DFT results

| Compound | Space group | Case | Method | Remark | Result | lab value |
|---|---|---|---|---|---|---|
| Hf6AlSiC4 | P-6m2 | - | DFT-PBE | - | heat of formation -0.88 eV/atom | - |
| NbSTe | P-6m2 | P-6m2 ordering, 5% unlike pairs | PBE+D3(BJ) | - | heat of formation -0.78 eV/atom | - |
| Cd2SnGeO6 | R3 | - | DFT (LDA) | - | atomic volume 11.9 A^3/atom | - |
| In2NP | P-3m1 | - | rev-vdW-DF2 | - | density of states within about 0.2 eV of the Fermi energy 0.404 states/eV per atom; average electron speed at the Fermi level 6.651 10⁵ m/s | - |
| CaZn2P2 | P-3m1 | (0001) in-plane biaxial strain of -2% | SCAN | - | directionally averaged hole effective mass (harmonic mean) 0.242 mₑ; ΔE vs. the undeformed cell 9.610 meV per atom; half-trace of the in-plane stress tensor (compression negative) -4.109 GPa | - |
| W2NbC3 | P-3m1 | lattice fixed to that of Ta2NbC3 | DFT-PBE | - | DOS(EF) 0.458 states/eV per atom | - |
| ordered Mg0.5Zn0.5O | Pmn2_1 | (001) in-plane biaxial strain of +1% | PET-OMAD-S (machine-learned potential) | - | atomic volume 12.0 A^3/atom | - |
| Mg2MnSe3 | C2/m | +2% biaxial strain in the (100) plane, other dimensions held | DFT (LDA) | - | largest local spin magnetic moment μ_spin 4.613 μ_B | - |
| Fe2CoPd | P4/mmm | (001)-plane biaxial strain: -4.5%, cell clamped out of plane | DFT-PBE | - | magnetic moment 1.84 μB/atom | - |
| BaSc2ZrO6 | P4/mmm | - | DFT-PBE | doubtful: it includes the strain energy of another functional's geometry | heat of formation -2.89 eV/atom | - |
| ordered Ta0.5Nb0.5N | Imm2 | - | SevenNet-l3i5+D3(BJ) (machine-learned potential) | - | bulk modulus K 293 GPa | - |
| CaPbSn2O6 | I-42m | - | PBE+D3 | - | me* 0.38 mₑ | - |
| potassium antimonide | P6_3/mmc | under 1 GPa pressure | GLLB-SC | - | computed band gap Eg 2.53 eV | K3Sb (hexagonal, P63/mmc): band gap = 1.1 eV (n-type photocathode) |
| silicon dioxide | C2/c | - | DFT-PBEsol | - | atomic volume 15.2 A^3/atom | SiO2 (P3121): volume = 12.58 Å³/atom (diffraction) |
| ZrGe2Si3N8 | Pm | - | DFT-PBEsol | - | me* 0.56 mₑ | - |
| beta-NiZn | Pm-3m | -2.4% [001] uniaxial strain | DFT-PBE | doubtful | avg. transverse strain εT 1.238 % | - |
| Ba3SrTa2O9 | P6_3/mmc | (10-10) in-plane biaxial strain of -1.6% | PET-OMAD-S+D3(BJ) (machine-learned potential) | - | atomic volume 15.7 A^3/atom | unstrained Ba3SrTa2O9 (P63/mmc): volume = 16.34 Å³/atom (diffraction) |
| Mn3Pt8Ni12Si6 | Fm-3m | - | DFT-PBE | - | lattice constant a 11.60 Å | - |
| LaBiAl2O6 | P4_2/mcm | +0.5% [100] uniaxial strain | DFT-PBEsol | - | atomic volume 10.8 A^3/atom | - |
| delta-tungsten mononitride | - | +0.75% [11-20] uniaxial strain | MACE-MPA-0 (machine-learned potential) | - | ΔE vs. the undeformed cell 0.928 meV per atom; stress along the uniaxial loading direction (positive for tension) 4.003 GPa | - |
| Hf2NbTi2C5 | Imm2 | - | DFT-r2SCAN | - | atomic volume 11.3 A^3/atom | - |
| InGa4Al3Sb8 | R3m | - | PET-MAD-S 1.6 (machine-learned potential) | - | atomic volume 29.9 A^3/atom | - |
| Cu6ZnBi | Pmm2 | (010) in-plane biaxial strain of +1% | DFT-PBE | - | density of states within about 0.2 eV of the Fermi energy 0.295 states/eV per atom; ΔE vs. the undeformed cell 0.514 meV per atom; half-trace of the in-plane stress tensor (compression negative) 0.776 GPa | - |
| Mg7PbSe6Te2 | Amm2 | - | DFT-PBEsol | - | lattice constant a 4.332 Å; length of lattice vector b 17.45 Å; cell length c 12.37 Å; density 3.928 g/cc; mean distance to the closest neighbouring atom 2.616 Å; minimum first-shell coordination distance d_min of Se 2.550 Å | - |
| RhCuAl4 | I422 | +2% [110] uniaxial strain | rSCAN | - | density of states within about 0.2 eV of the Fermi energy 0.373 states/eV per atom | - |
| Ag3Al5 | P4/mmm | +3% biaxial strain in the (001) plane | DFT-r2SCAN | - | atomic volume 17.1 A^3/atom | - |
| In2SSe2 | P-3m1 | (0001) in-plane biaxial strain of +2% | DFT-HSE06 | - | computed band gap Eg 0.69 eV | - |
| InAuS3 | C2/c | (100) in-plane biaxial strain of -1.2% | DFT-PBE | - | longest In bond length in the first coordination shell 2.961 Å; strain perpendicular to the (100) plane 1.055 % | - |
| InGa2N3 | I-4m2 | (001) in-plane biaxial strain of +1% | DFT-PBEsol | - | ΔE vs. the undeformed cell 1.532 meV per atom; half-trace of the in-plane stress tensor (compression negative) 2.005 GPa | - |
| Ga3Te4 | Fd-3m | - | DFT-r2SCAN | - | density of states within about 0.4 eV of the Fermi energy 0.282 states/eV per atom | - |
| WSeO6 | P6/mmm | - | PET-OMat-S (machine-learned potential) | - | atomic volume 14.3 A^3/atom | - |
| cuprous iodide | P3m1 | - | r2SCAN+D3(BJ) | - | atomic volume 26.1 A^3/atom | CuI (F-43m): volume = 29.08 Å³/atom (diffraction) |